crystal & space group & method & result & measured \\
\hline
ZrFe2Si2 & I4/mmm & r2SCAN meta-GGA & maximum sphere-projected spin moment 2.56 μB & - \\
tetragonal RuEuB & P4/nmm & r2SCAN+rVV10 & net spin moment 2.58 μB/atom & - \\
tetragonal ordered Fe₅Ga₀.₅Al₂.₅ & I422 & r2SCAN meta-GGA & ρ_calc 6.27 g/cc & - \\
10H-zinc sulfide & P6₃mc & r2SCAN meta-GGA & bulk-to-shear modulus ratio 2.19; vl 5.52 km s⁻¹; transverse speed of sound 2.94 km s⁻¹; average sound velocity 3.29 km s⁻¹; Debye temperature TD 363 K; minimum lattice thermal conductivity 0.87 W m⁻¹ K⁻¹ & ZnS (F-43m): transverse speed of sound 2.78 km/s (from the shear modulus and density); ZnS (sphalerite, F-43m): longitudinal speed of sound 5.38 km/s (isotropic polycrystal average); ZnS (zincblende, F-43m): Debye temperature 339 K (calorimetric, low-temperature limit) \\
orthorhombic CuCaBaF₆ & Imma & r2SCAN+U & heat of formation -3.40 eV/atom & - \\
triclinic Na₂C₆O₄Br₂·4H₂O & P1̄ & r2SCAN+rVV10 & modulus of rigidity 12.0 GPa; E-modulus 31.4 GPa; Poisson's ratio σ 0.31; ρ_calc 2.41 g/cc; B 23.9 GPa; AU 2.8 & - \\
monoclinic Ga₂Au₇Ba₂ & C2/m & r2SCAN meta-GGA & number of electrons in occupied 4p states per Ga atom 2.6; centroid of the occupied Ga 4p PDOS (EF = 0) -3.46 eV & - \\
rhombohedral Sn₂Ag₂Mg₂Ba & R3̄m & r2SCAN meta-GGA & size of the Mg NMR quadrupolar coupling CQ 1.72 MHz; highest-frequency Mg NQR line 0.515 MHz; principal EFG component Vzz at the Ag site 7.84 ×10²¹ V/m²; η of the EFG at Ag 0.00; principal EFG component Vzz at the Sn site -2.32 ×10²¹ V/m²; η of the EFG at Sn 0.00 & - \\
tetragonal CuZrSi & P4/nmm & r2SCAN meta-GGA & Zr 4d partial density of states at the Fermi level per eV per Zr atom 0.70; Cu 3d partial density of states at the Fermi level per eV per Cu atom 0.092; Si 3p partial density of states at the Fermi level per eV per Si atom 0.13 & - \\
ullmannite-type IrSbSe & P2₁3 & r2SCAN meta-GGA & ⟨q_Bader⟩(Ir) -0.38 e; ⟨q_Bader⟩(Sb) 0.78 e; ⟨q_Bader⟩(Se) -0.40 e & - \\
monoclinic Sn₄Au₂Cu & C2/m & r2SCAN meta-GGA & total DOS at the Fermi energy calculated with SOC 0.31 per eV per atom & - \\
rhombohedral ZrInSeS & R3m & r2SCAN meta-GGA & density of electronic states at εF 0.51 per eV per atom & - \\